Simulation summary

We ran r2SCAN+rVV10 on BrSc (R3̄m, No. 166) (remark: the magnetic order is undecided) and found that its net moment is 0.42 μB/atom.
We ran r2SCAN on Cu₁₂Ni₅Sr₂ (R3̄m, No. 166) and found that its net moment is 0.05 μB/atom.
When PdPt3 (I4/mmm) is calculated with r2SCAN, the net moment is 0.37 μB/atom.
When As₃SbTe₆ (Cm, No. 8) is calculated with r2SCAN+rVV10, the net moment is 0.00 μB/atom.
When CuNaTe (P6₃/mmc, No. 194) is calculated with r2SCAN, the net moment is 0.00 μB/atom.
When Hg (Pm3̄m, No. 221) is calculated with r2SCAN, the net moment is 0.00 μB/atom.
We ran r2SCAN+U on CoNa₃O₃ (P1̄, No. 2) and found that its net moment is 0.00 μB/atom.
When CFe₃Zn (R3̄m, No. 166) is calculated with r2SCAN, the net moment is 0.00 μB/atom.
We ran r2SCAN on Ni₂RuSc₈ (C2/m, No. 12) and found that its net moment is 0.00 μB/atom.
When ordered BeSnSb₀.₅P₁.₅ (C2, No. 5) is calculated with r2SCAN, the net moment is 0.00 μB/atom.
When Al₁₄Ca₁₂O₃₃ (I4̄, No. 82) is calculated with r2SCAN, the net moment is 0.00 μB/atom.
We ran r2SCAN+D4 on SmSI-type ClHfN and found that its net moment is 0.00 μB/atom.
When O₃₂Se₈Te₇Ti (P1, No. 1) is calculated with r2SCANh, the net moment is 0.00 μB/atom.
We ran r2SCAN on Ti2Mn3Ge (R-3m) and found that its net moment is 0.18 μB/atom.
When alpha-Sr2CrO4 (I4/mmm) is calculated with r2SCAN, the net moment is 0.00 μB/atom.
We ran r2SCAN on AsS₂Y₃ (Immm, No. 71) and found that its net moment is 0.00 μB/atom.
When InNb₄O₄₈P₈S₄Sc₃ (P1, No. 1) is calculated with r2SCANh, the net moment is 0.00 μB/atom.
When NbOs₃Ta₄ (Pmmm, No. 47) is calculated with r2SCAN, the net moment is 0.00 μB/atom.
We ran r2SCAN+rVV10 on AsCdLaO (P4/nmm, No. 129) and found that its net moment is 0.00 μB/atom.
We ran r2SCAN on Pt₃W₅ (Cmmm, No. 65) and found that its net moment is 0.00 μB/atom.
We ran r2SCAN+rVV10 on BaBr₈Cs₆ (R3̄, No. 148) and found that its net moment is 0.00 μB/atom.
When Al₂InN₃ (Cm, No. 8) is calculated with r2SCAN+rVV10, the net moment is 0.00 μB/atom.
When Cr₂Mn₃O₁₂Si₃ garnet is calculated with r2SCAN+U, the net moment is 1.05 μB/atom.
When BIr₆Nb₂ (Fm3̄m, No. 225) is calculated with r2SCAN, the net moment is 0.00 μB/atom.
We ran r2SCAN on Ca2ZnAsN (P21/m) and found that its net moment is 0.00 μB/atom.
Measurements on Mn2O7Y2 (Fd-3m) find a saturation moment per atom of 0.4818 μB (powder, 5 K, magnetization versus field). We ran r2SCAN+U+rVV10 on Mn₂O₇Y₂ (Fd3̄m, No. 227) and found that its net moment is 0.55 μB/atom.
When NdSbZr (I4/mmm, No. 139) is calculated with r2SCAN (remark: 4f moments left out; the magnetic order is undecided), the net moment is 0.14 μB/atom.
We ran HSE06 on Cu₂Se₃SiTeZn (Cm, No. 8) and found that its net moment is 0.00 μB/atom.
We ran r2SCAN on Mg₃₂MoPt₁₆Sn₁₅ (P1, No. 1) and found that its net moment is 0.00 μB/atom.
We ran r2SCAN on L12 Ag₃Mg (Pm3̄m, No. 221) and found that its net moment is 0.00 μB/atom.
We ran r2SCAN+rVV10 on SrBeSbH (P3m1) and found that its net moment is 0.00 μB/atom.
We ran r2SCAN on HfTi3As2 (I4mm) and found that its net moment is 0.00 μB/atom.